Nd$_{3}$Te$_{4}$ in I-43d; PBE (remark: 4f levels left out); calculated band gap 0.00 eV
Sn$_{3}$NaK$_{3}$Se$_{8}$ in P4/nbm; r2SCAN+D4; formation energy -0.91 eV/atom
chalcopyrite copper gallium disulfide in I-42d; LDA; electronic permittivity 8.80; vs experimental value: electronic permittivity 6.15 (chalcopyrite)
chalcopyrite copper indium sulfide in I-42d; vdW-DF3-opt2; longitudinal speed of sound 4.66 km/s; transverse speed of sound 2.28 km/s; Debye temperature 271 K; vs experimental value: Debye temperature 264 K (chalcopyrite)
α-lithium orthoborate; BLYP (remark: of the electrons alone, at long wavelengths); refractive index 1.60; birefringence 0.0828
filled skutterudite Fe$_{4}$CeP$_{12}$ in Im-3; r2SCAN; formation energy -0.60 eV/atom
zincblende boron phosphide in F-43m; vdW-DF3-opt2; lattice constant a 4.537 Å; vs experimental value: a = 4.538 Å
SnGa$_{4}$Ba$_{4}$Se$_{12}$ in P-42$_{1}$c; revPBE; volume 31.5 Å³/atom; vs experimental value: volume 28.69 Å³/atom (153 K, diffraction)
Rh$_{3}$Ti in Pm-3m; optB86b-vdW; volume 14.0 Å³/atom; vs experimental value: volume 13.96 Å³/atom (diffraction)
cubic silver(I) phosphate; r2SCAN+rVV10; formation energy -1.24 eV/atom; vs experimental value: formation enthalpy -1005 kJ/mol, or -1.302 eV/atom (298 K)
orthorhombic silicon phosphide; OFR2; calculated least direct gap 1.57 eV; vs experimental value: band gap 1.71 eV
A15 niobium-germanium; revPBE+D3; volume 16.2 Å³/atom; vs experimental value: volume 17.25 Å³/atom (diffraction)